First-principles data

Compound & Space group & System & Method & Remark & Highest phonon wavenumber at q = 0 (without LO–TO splitting) [1/cm] & measured \\
\hline
LiSr2AgO4 & P4/mmm & +3% strain along the [001] axis, no transverse cell relaxation & HSEsol & without LO-TO splitting & 623 & - \\
VRu2Zn & P4/mmm & -1% uniaxial strain along [110] & HSE03 & without LO-TO splitting & 297 & - \\
ceria (cerium(IV) oxide) & Fm-3m & +1.5% [001]/[110] shear strain & DFT-PBEsol & without LO-TO splitting & 435 & unstrained CeO2 (cubic fluorite, Fm-3m): highest zone-centre phonon 464 cm⁻¹ (ceramic, 300 K, Raman scattering) \\
MgZn6O7 & R3m & - & PET-OMat-S (machine-learned potential) & without LO-TO splitting & 577 & - \\
ScTiV2P2 & I4mm & - & PET-OMAD-S (machine-learned potential) & without LO-TO splitting & 394 & - \\
tantalum diarsenide (TaAs2) & P6_422 & - & DFT (LDA) & without LO-TO splitting & 223 & TaAs2 (C2/m): highest zone-centre phonon 286 cm⁻¹ (by Raman scattering, on a single crystal) \\
barium zinc oxysulfide (BaZnOS) & P6_3mc & - & SevenNet-l3i5 (machine-learned potential) & without LO-TO splitting & 560 & - \\
AgInI4 & I-4 & at 3 GPa & r²SCAN+D3(BJ)-ATM & without LO-TO splitting & 190 & - \\
Pb5Se4Te & R-3m & +2% biaxial strain in the (0001) plane, other dimensions held & DFT (r2SCAN) & without LO-TO splitting & 139 & - \\
Na2AsF5 & I4mm & - & PET-MAD-S 1.6 (machine-learned potential) & without LO-TO splitting & 662 & - \\
CoAuAg2 & R3m & - & DFT-PBEsol & without LO-TO splitting & 228 & - \\
Sr2CdAsSb & Cmc21 & - & DFT-PBEsol & without LO-TO splitting & 169 & - \\
HfPtS2 & R-3m & - & PET-OMat-S (machine-learned potential) & without LO-TO splitting & 438 & - \\
LiTiRhPb & F-43m & uniaxially strained by +1% along [001] & DFT-PBEsol & without LO-TO splitting & 386 & - \\
ZrZnGa2 & P4/mmm & at 1.5 GPa & HSE12s+SOC & without LO-TO splitting & 247 & - \\
TiTaSi3C5 & P3m1 & - & DFT (r2SCAN) & without LO-TO splitting & 808 & - \\
magnesium polonide (MgPo) & F-43m & - & DFT-PBEsol & without LO-TO splitting & 217 & - \\
Mn2N & P63/mmc & at 4 GPa & DFT-PBEsol & without LO-TO splitting & 621 & - \\
Na4ZnAs2 & R-3m & (0001) biaxial strain, ε∥ = -2.4%, ε⊥ = 0 & PET-MAD-S 1.6 (machine-learned potential) & without LO-TO splitting & 345 & - \\
ZnIn6SnN8 & P-42m & - & DFT-PBEsol & without LO-TO splitting & 617 & - \\
magnesium metastannate (MgSnO3) & Pnma & - & DFT-PBEsol & without LO-TO splitting & 691 & - \\
1T-Li2NiO2 & - & - & DFT-PBEsol & without LO-TO splitting & 563 & - \\
AuGaSn & F-43m & - & DFT (r2SCAN) & without LO-TO splitting & 132 & - \\
Li2YRhO4 & P2/m & - & DFT-PBEsol & without LO-TO splitting & 538 & - \\
NbAu4 & I4/m & -2.4% strain along the [001] axis, no transverse cell relaxation & DFT-PBEsol & without LO-TO splitting & 178 & - \\
tungsten diarsenide (WAs2) & C2/m & uniaxially strained by +1% along [010] & DFT-PBEsol & without LO-TO splitting & 295 & - \\
TeP2O6F2 & P-3 & - & r²SCAN+D3(BJ) & without LO-TO splitting & 1069 & - \\
ordered Mg0.5Zn1.5Pt & P6/mmm & - & DFT (r2SCAN) & without LO-TO splitting & 289 & - \\
CaCuF6 & R-3 & +0.8% isotropic strain within the (0001) plane & SevenNet-l3i5 (machine-learned potential) & without LO-TO splitting & 478 & - \\
CaIrSi3 & I4mm & - & DFT (r2SCAN) & without LO-TO splitting & 380 & - \\
normal spinel magnesium aluminum oxide & - & - & DFT (r2SCAN) & without LO-TO splitting & 770 & highest zone-centre phonon 768 cm⁻¹ (cubic spinel, single crystal, confocal Raman) \\
In5NP3As & Imm2 & uniaxially strained by -1% along [100] & DFT (r2SCAN) & without LO-TO splitting & 405 & - \\